Calculated properties

According to LDA, As2Cd (I4_122) (remark: doubtful: the gap is so narrow that the bands may be crossed or inverted) has a computed minimum direct energy gap of 0.756 eV.
According to PBEsol, AlNi2Pd (P4/mmm) (-1.5% uniaxial strain along [001]) has a volume per atom of 12 Å³/atom.
At the AM05 level, Na2Se2Sr (P-3m1) shows a volume per atom of 28 Å³/atom.
According to r2SCAN, CdSe6Zn5 (P3m1) (remark: without LO-TO splitting) has a maximum zone-center phonon frequency (no LO-TO splitting) of 242 cm⁻¹.
According to mBEEF, F6MgTa (Fm-3m) has a DOS near E_F (about ±0.2 eV) of 1.724 states/eV per atom.
According to r2SCAN, MgS3Zn2 (P3m1) (+1% biaxial strain in the (0001) plane, other dimensions held) has a computed minimum direct energy gap of 2.838 eV.
At the LDA level, BaLaSr2 (P4/mmm) shows a computed band gap of 0.0 eV.
At the LDA level, AgSn2 (I4/mcm) (remark: doubtful: it includes the strain energy of another functional's geometry) shows a formation energy from the elements of 0.0 eV atom⁻¹.
According to r2SCAN, Ge4PbSi4Sn3 (P1) has a volume per atom of 26 Å³/atom.
According to HSE06, Al4CoMn (P4/mmm) has a magnetic moment of 0.3 Bohr magnetons per atom.
According to PET-OMat-S (machine-learned potential), NbAgCo4 (F-43m) has a bulk elastic modulus of 170 GPa.
According to mBJ, Al4GaP5 (I-4m2) has a reciprocal of the direction-averaged inverse hole effective mass of 0.395 m0.
According to GFN1-xTB (tight binding), Nb7Cu (P4/mmm) (on the lattice of Nb7Au) (remark: without LO-TO splitting) has a maximum zone-center phonon frequency (no LO-TO splitting) of 186 cm⁻¹.
According to rMS-RPBEl, B2PAs (P-4m2) has a volume per atom of 13 Å³/atom.
According to PBEsol, CuLaY2 (P4mm) has a bulk elastic modulus of 46 GPa.
At the r2SCAN level, Nb2Ru (P-3m1) shows a unit cell dimension a of 4.527 Å, a cell parameter along the c axis of 5.531 Å, a mass per unit volume of 9.706 g/cc and a mean nearest-neighbour distance of 2.748 Å.
At the MS2 level, ScHfGa6 (P4/mmm) shows a computed band gap of 0.0 eV.
According to HISS+SOC, GaNb6Pt (Pm-3) has a DOS near E_F (about ±0.2 eV) of 0.734 states/eV per atom.
According to r2SCAN, Sr4SSe3 (P4/mmm) (remark: doubtful) has an average electron effective mass of 0.40 m0.
At the PBEsol level, Al3IrRh2 (P4/mmm) shows a volume per atom of 13 Å³/atom.
According to r2SCAN, Ge3Pb (I-42d) (on the lattice of SnGe3) (remark: without LO-TO splitting) has a maximum zone-center phonon frequency (no LO-TO splitting) of 286 cm⁻¹.
According to PBEsol, AsGa6N2P3 (P3m1) (+2% biaxial strain in the (0001) plane) (remark: without LO-TO splitting) has a maximum zone-center phonon frequency (no LO-TO splitting) of 596 cm⁻¹.
At the PBEsol level, C4SiTaV2 (P3m1) (+2% biaxial strain in the (10-10) plane, other dimensions held) shows a DOS near E_F (about ±0.2 eV) of 0.634 states/eV per atom, an energy difference ΔE with respect to the unstrained lattice of 13.83 meV/atom and an average in-plane normal stress (+ tensile, − compressive) of 9.106 GPa.
According to HSE06, CoTi2 (I4/mcm) (on the lattice of Zr2Co) has a lowest zone-center optical phonon frequency (negative if imaginary) of -35.02 cm⁻¹.
According to GAM, Al4InP4Sb (R3m) (-1.5% uniaxial strain along [11-20]) has a volume per atom of 23 Å³/atom.
At the CHGNet 0.3.0 (machine-learned potential) level, HP-Bi2O3 (-0.8% biaxial strain in the (10-10) plane) shows an energy difference ΔE with respect to the unstrained lattice of 0.331 meV/atom and an average in-plane normal stress (+ tensile, − compressive) of -0.398 GPa.
At the HISS level, Br2Cl4MoRb2 (I4/mmm) (on the lattice of Cs2MoCl4Br2) shows a computed band gap of 2.3 eV.
According to MACE-MPA-0 (machine-learned potential), CrNNb (P4/nmm) (-1% uniaxial strain along [001]) has a volume per atom of 11 Å³/atom. In experiments on unstrained CrNNb (P4/nmm), the volume is 11.36 Å³/atom (diffraction).
At the r2SCAN level, MgCdS2 (R3m) (+1.5% biaxial strain in the (0001) plane, other dimensions held) shows an energy difference ΔE with respect to the unstrained lattice of 4.159 meV/atom and an average in-plane normal stress (+ tensile, − compressive) of 1.986 GPa.
According to PBEsol, AgCd5 (P4/mmm) (remark: without LO-TO splitting) has a maximum zone-center phonon frequency (no LO-TO splitting) of 135 cm⁻¹.
At the PBEsol level, AgNi4Zr (F-43m) (+2.4% biaxial strain in the (001) plane) shows a room-temperature resistivity of 14 μΩ-cm.
According to r2SCAN, AuBa2N (R-3m) has a lowest zone-center optical phonon frequency (negative if imaginary) of 52.97 cm⁻¹, a mean κ_lat (T = 300 K) of 0.965 W/mK, a lattice thermal conductivity perpendicular to the c axis at room temperature of 0.945 W/mK, a lattice thermal conductivity κ_L along c at room temperature of 1.005 W/mK and an average κ_L at room temperature (isotopically pure) of 0.965 W/mK.